First-principles data

rhombohedral MgP₂Rb₄ (R3̄m, rhombohedral) was studied in HSE, where its cell volume per atom equals 41 A^3/atom. tetragonal AgIn₂Nb (P4/mmm, tetragonal) was studied in MACE-MPA-0 (machine-learned potential), where its cell volume per atom equals 20 A^3/atom. monoclinic Cd₄N₆NbTa (C2, monoclinic) was studied in r²SCAN, where its cell volume per atom equals 15 A^3/atom. NiAs-type barium oxide (P6₃/mmc, hexagonal) ((101̄0) biaxial strain, ε = +1%) was studied in vdW-DF2, where its cell volume per atom equals 22 A^3/atom. CoIn2Cu (P4/mmm) was studied in HSE (remark: not the ground state; doubtful: it relaxed to a cell whose proportions differ from the given one's by over 8%), where its cell volume per atom equals 17 A^3/atom. hcp Au (P63/mmc) was studied in GGA-PBEsol, where its cell volume per atom equals 17 A^3/atom. As measured, it has a volume of 17.77 Å³/atom (diffraction). Within r²SCAN, tetragonal In₂SbTe (P4/mmm, tetragonal) is found to have a cell volume per atom of 29 A^3/atom. Within PET-OMAD-S+D3(BJ) (machine-learned potential), wurtzite BeO (P63mc) (-1% biaxial strain in the (10-10) plane) is found to have a cell volume per atom of 7 A^3/atom. As measured, unstrained BeO (P63mc) has a volume of 6.90 Å³/atom (diffraction). Within GGA-PBEsol, tetragonal O₄SnTi (I4̄m2, tetragonal) (SL with (m, n) = (1, 1)) is found to have a cell volume per atom of 13 A^3/atom. rhombohedral AlCuGe₂O₆ (R3, rhombohedral) (at 8 GPa) was studied in r²SCAN, where its cell volume per atom equals 9 A^3/atom. orthorhombic AgCuFr₂O₄ (Amm2, orthorhombic) was studied in r²SCAN, where its cell volume per atom equals 24 A^3/atom. Within r²SCAN, rhombohedral As₄HgIn₄Se (R3m, rhombohedral) is found to have a cell volume per atom of 29 A^3/atom.